Crystal	Symmetry	Case	Method	Volume [Å³/atom]	measured
intermetallic RuCu3Al3	R3m, no. 160	uniaxial [11-20] strain of +2%	r2SCAN meta-GGA	13.4	-
potassium hexabromopalladate(IV)	R-3, no. 148	-	r2SCAN+D3(BJ)	29.3	-
lithium tantalate	P4/mbm, no. 127	-	AM05	11.3	LiTaO3 (R3c): volume 10.57 Å³/atom (293 K, diffraction)
In2O3	Cmc21	-	MACE-MPA-0 (machine-learned potential)	20.4	In2O3 (R-3c): volume 12.61 Å³/atom (diffraction)
MgHgZn2TeSe3	P1, no. 1	-	PET-OMAD-S+D3(BJ) (machine-learned potential)	25.3	-
potassium hexafluoroplatinate(IV)	P-3m1, no. 164	-	SCAN	14.3	volume 14.81 Å³/atom (diffraction)
USn	R-3m	-	DFT (PBEsol)	22.7	-
In4SnSe8	R3m	-1.5% uniaxial strain along [1-100]	PET-OMAD-S (machine-learned potential)	26.6	-
La3In4Ge2 (lanthanum indium germanide)	C2/m, no. 12	biaxial ε∥ = -3%, (001) plane	PET-OMAD-S (machine-learned potential)	25.8	-
Ir4Rh4Zn4Al3Ge	P-42m, no. 111	-	HSE06 hybrid DFT	13.3	-
lithium orthovanadate	C2/m, no. 12	-	MACE-MPA-0+D3(BJ) (machine-learned potential)	8.5	Li3VO4 (Pmn21): volume 10.65 Å³/atom (diffraction)
In2GaTeSe2	Cm, no. 8	uniaxial [100] strain of -3%	r2SCAN+D3(BJ)	29.5	-
In3Ga2P4As	I-4m2, no. 119	pressure: 6 GPa	r2SCAN meta-GGA	22.3	-
intermetallic V2Re7	P-3m1, no. 164	-	r2SCAN meta-GGA	14.4	-
V2Ti3Hf2N7 (vanadium titanium hafnium nitride)	R3m, no. 160	-	PET-OMat-S (machine-learned potential)	10.0	-
YC	Cmcm	-	r2SCAN meta-GGA	16.2	-